{"formula": "S", "sg": "P21/c", "case": "+2% biaxial strain in the (010) plane", "xc": "PET-OMAD-S+D3(BJ) (machine-learned potential)", "remark": "doubtful: it relaxed to a cell whose proportions differ from the given one's by over 8%", "V/N [Å³/atom]": 21.3, "observed": "unstrained S (P21/c): volume = 24.30 Å³/atom (diffraction)"}
{"formula": "InGaSeTe", "sg": "R3m", "xc": "rVV10", "V/N [Å³/atom]": 31.1}
{"formula": "Pb3LaSe4", "sg": "Cmmm", "xc": "MACE-MPA-0 (machine-learned potential)", "remark": "doubtful: it relaxed to a cell whose proportions differ from the given one's by over 8%", "V/N [Å³/atom]": 30.5}
{"formula": "Sr3Ta2O3S4", "sg": "P63", "xc": "DFT-r2SCAN", "V/N [Å³/atom]": 20.8}
{"formula": "InSbS2", "sg": "P4/mmm", "xc": "DFT-PBEsol", "V/N [Å³/atom]": 22.6}
{"formula": "Cs2CuAsCl6", "sg": "Fm-3m", "xc": "DFT-PBEsol", "V/N [Å³/atom]": 25.1}
{"formula": "Pb2Zn2S3Te", "sg": "Amm2", "xc": "DFT-HSE06", "V/N [Å³/atom]": 28.0}
{"formula": "KLiZnO2", "sg": "C2/m", "xc": "DFT-r2SCAN", "V/N [Å³/atom]": 12.8}
{"formula": "Cs2MnF6", "sg": "P-3m1", "case": "+2% biaxial strain in the (0001) plane", "xc": "DFT (LDA)", "V/N [Å³/atom]": 16.4}
{"formula": "BaAl4", "sg": "I4/mmm", "case": "-1.5% biaxial strain in the (001) plane", "xc": "DFT-r2SCAN", "V/N [Å³/atom]": 23.1}
{"formula": "Ge7C", "sg": "P-43m", "case": "+1.6% biaxial strain in the (111) plane", "xc": "DFT-PBEsol", "V/N [Å³/atom]": 20.3}
{"formula": "TaNb4N5", "sg": "R-3m", "case": "at 4.5 GPa", "xc": "MACE-MPA-0 (machine-learned potential)", "V/N [Å³/atom]": 10.9}